DFT results

BaCa2Cu2Si2 (R-3m)
functional: MACE-MPA-0 (machine-learned potential)
bulk modulus K: 26 GPa

L12 AgCu$_3$ (Pm$\bar{3}$m, cubic)
functional: HSE06
bulk modulus K: 114 GPa

NaMgYI6 (P312, No. 149), at the lattice parameters of NaMgBiI6
functional: SevenNet-l3i5+D3(BJ) (machine-learned potential)
bulk modulus K: 19 GPa

BiCoInNi$_3$ (P$\bar{6}$m2, hexagonal)
functional: PET-OMat-S (machine-learned potential)
bulk modulus K: 130 GPa

plutonium monotelluride (Pm$\bar{3}$m, cubic)
functional: PBEsol
bulk modulus K: 71 GPa
experiment: PuTe (Fm-3m): bulk modulus 34 GPa (high-pressure X-ray diffraction)

Sc4PtZnAlGa (R3m)
functional: PET-OMat-S (machine-learned potential)
bulk modulus K: 86 GPa

Al$_4$Co$_2$CuNi (R$\bar{3}$m, rhombohedral)
functional: MACE-MPA-0 (machine-learned potential)
bulk modulus K: 172 GPa

NOZr$_6$ (R$\bar{3}$, rhombohedral)
functional: PET-OMat-S (machine-learned potential)
bulk modulus K: 127 GPa